Calculated properties

Task: estimate the strained cells' stresses (r²SCAN) result for Ag2InGaSe4 (I-4).
Answer: longitudinal elastic constant supplied to AMSET 74 GPa

Task: estimate the r2SCAN result for the (111) surface of PbZrO4 (P2/c).
Answer: surface energy 1.06 J/m2

Task: estimate the r2SCAN result for the (021) surface of ScNiGa2 (Cmcm) (no spin).
Answer: work function φ 3.93 eV

Q: What does Boltzmann equation in the hybrid HSE06 give for Sc4Ti3O12 (P-1)?
A: The off-diagonal share of the lattice thermal conductivity at 300 K in an HSE06 BTE calculation is 38.35 %, the lattice thermal conductivity anisotropy κ_max/κ_min at 300 K (HSE06) is 1.34, the κL along the lowest-κL direction (HSE06, 300 K) is 2.74 W/m·K, the mean relative phonon linewidth at 300 K (HSE06) is 4.0 % and the direction-averaged lattice thermal conductivity κ_lat at 300 K from the HSE06 phonon BTE is 3.15 W/m·K.

Task: estimate the phonons at Γ and the response to a field (r²SCAN) result for K2UO4 (I4/mmm).
Answer: static dielectric constant used in AMSET 11.9 and effective PO phonon energy ħω_PO 55 meV

Q: What does r2SCAN give for chalcopyrite-type ZnGeP2?
A: The E_form is -0.29 eV per atom.
As measured, it has a formation enthalpy of -96.7 kJ/mol.

Task: estimate the r²SCAN+rVV10 result for Hf2NiAs (P21/m).
Answer: bulk modulus B 167 GPa

Q: What does r2SCAN give for ScPdGe (P-62m)?
A: The middle principal plasma frequency normalised by the highest is 0.65, the solar absorptance of a flat surface is 50 %, the visible light transmission (VLT) at 10 nm film thickness is 30 %, the plasmonic quality factor −ε1/ε2 at 633 nm is 0.00, the reflectance (633 nm) is 49 % and the reflectance difference between polarizations at 633 nm is 6 points.

Task: estimate the HSE06 result for Pb2Ga2S5 (Pna21).
Answer: computed bandgap 2.69 eV

Task: estimate the r2SCAN result for Hf2ZrN4 (Pnma).
Answer: average volume per atom 12.0 Å3/atom

Q: What does r2SCAN give for SC16 GaAs?
A: The average volume per atom is 21.1 Å3/atom.
As measured, GaAs (F-43m) has a volume of 22.59 Å³/atom (diffraction).

Task: estimate the r2SCAN result for tetragonal WSi2 (I4/mmm).
Answer: width of the transparency window above the lowest plasmon 0.47 eV, width of the spectral range with hyperbolic behavior 0.00 eV, chroma in the L*a*b* color space 6, color coordinate L* 73.6, color coordinate a* 0.00 and b* -6

Task: estimate the r²SCAN+rVV10 result for Na3SbS3 (P213).
Answer: net magnetization 0.00 μ_B/atom

Task: estimate the r2SCAN result for Fe13Pt3 (Pm-3m).
Answer: net magnetization 2.44 μ_B/atom

Q: What does r2SCAN give for YCu6O8I (Fm-3m) (remark: the magnetic order is undecided)?
A: The largest site-resolved magnetic moment is 0.45 μB, the saturation magnetization is 0.24 T, the absolute value of the spin polarization at EF is 97 % and the energy of the lowest non-ferromagnetic order relative to the ferromagnetic state is 4 meV per magnetic atom.

Task: estimate the r²SCAN, for the best-conducting or the mean polarisation result for Zr2Si (I4/mcm) (remark: above a zero of ε1 at 2.34 eV that is too damped to count).
Answer: energy of the first plasmon for the polarisation of highest conductivity or averaged over polarisations 17.62 eV

Task: estimate the r2SCAN result for the (101) facet of Th3In2C (Cmmm).
Answer: surface energy 1.05 J/m2

Task: estimate the r2SCAN result for Ni5GaAl2 (Cmmm).
Answer: computed bandgap 0.00 eV

Task: estimate the r2SCAN result for Ca2CdP2 (Cmc21).
Answer: bulk modulus B 53 GPa

Q: What does TASK give for Cu2B2Te3Se (C2)?
A: The computed Eg,dir^TASK − Eg,fund^TASK is 0.06 eV.

Task: estimate the r2SCAN result for the (10-12) facet of HfVB4 (P6/mmm).
Answer: work function φ 4.40 eV

Task: estimate the HSE06 with spin-orbit coupling result for SnP2Se6 (R3).
Answer: direct–fundamental bandgap difference ΔEg in HSE06 with SOC 0.09 eV, valley splitting at the valence band maximum (HSE06) 31 meV and HSE06 Rashba fraction of the CBM spin texture 17 %

Q: What does DD-r²SCANH with spin-orbit coupling give for delafossite-type CuTaN2?
A: The computed bandgap is 1.14 eV.
Measurements on CuTaN2 (R-3m) find an optical gap of 1.5 eV (powder, diffuse reflectance).

Task: estimate the r²SCAN+rVV10 result for Mg3CdS4 (Pmn21).
Answer: wavenumber of the lowest optical phonon at the Γ point 54 cm⁻¹, highest Γ-point phonon frequency including LO–TO splitting 423 cm⁻¹ and average polar-mode frequency ⟨ω⟩ 255 cm⁻¹

Task: estimate the r2SCAN result for YZrO3 (C2).
Answer: modulus of rigidity 81 GPa and Young's modulus 209 GPa

Q: What does r2SCAN give for Li2CeAs2 (P-3m1)?
A: The modulus of rigidity is 33 GPa and the Young's modulus is 81 GPa.

Task: estimate the r²SCAN+rVV10 result for Li2Cu3 (I4/mmm).
Answer: E_form 0.05 eV per atom

Q: What does an optimally tuned hybrid (PBE-based) give for Mg3N2 (Ia-3)?
A: The computed Eg,dir − Eg,fund (OT hybrid functional) is 0.00 eV, the tuned amount of Fock exchange in the short range is 23.3 % and the Wannier spread Ω of the orbital used for tuning is 1.66 Å².

Task: estimate the HSEsol result for Cu3TaTe2S2 (Cmm2).
Answer: low-frequency dielectric constant 6.9

Q: What does r²SCAN+rVV10 give for AgCu2AsTe4 (I-42m)?
A: The density is 6.18 g/cc, the energy above the convex hull of competing phases is 30 meV per atom, the cohesive energy Ec is 3.09 eV per atom and the electronic density of states at the Fermi level N(EF) is 0.15 per eV per atom.

Q: What does BSE on r²SCAN give for Pb2(SO4)F2 (C2/c)?
A: The linear dichroism at the F 1s absorption edge is 0.69 Mb and the redshift of the first fluorine K-edge peak from the conduction band onset by the Bethe-Salpeter equation is 0.8 eV.

Task: estimate the r2SCAN result for the (211) facet of half-Heusler MgAuSn (F-43m).
Answer: surface energy 0.96 J/m2